Simulation summary

With r2SCAN meta-GGA, we obtain for AuPdRbCl4 in P-1, no. 2 a theoretical E$_{gap}$ of 1.36 eV.
With r2SCAN meta-GGA, we obtain for hexagonal Hf$_6$TcBi$_2$ in P$\bar{6}$2m, hexagonal a theoretical E$_{gap}$ of 0.00 eV.
With r2SCAN+U+rVV10, we obtain for Na3Cu2V3F22 in P-1 a theoretical E$_{gap}$ of 0.48 eV.
With HSE06 hybrid DFT, we obtain for orthorhombic Mg$_3$Be$_2$Te$_5$ in Cmc2$_1$, orthorhombic a theoretical E$_{gap}$ of 3.45 eV.
Experiment gives BaNb2O6 (C2221) a band gap of 3.77 eV (powder, diffuse reflectance). Calculations on hexagonal BaNb$_2$O$_6$ in P6$_3$/m, hexagonal with r2SCAN meta-GGA yield a theoretical E$_{gap}$ of 4.21 eV.
Calculations on orthorhombic FrCsPdBr$_4$ in Pmmm, orthorhombic with r2SCAN+rVV10 yield a theoretical E$_{gap}$ of 1.65 eV.
With HSE06 hybrid DFT, we obtain for hexagonal Y$_3$CuGeSe$_7$ in P6$_3$, hexagonal a theoretical E$_{gap}$ of 2.12 eV.
Calculations on orthorhombic NaClO$_4$ in Cmcm, orthorhombic with DD-r2SCANH yield a theoretical E$_{gap}$ of 11.20 eV.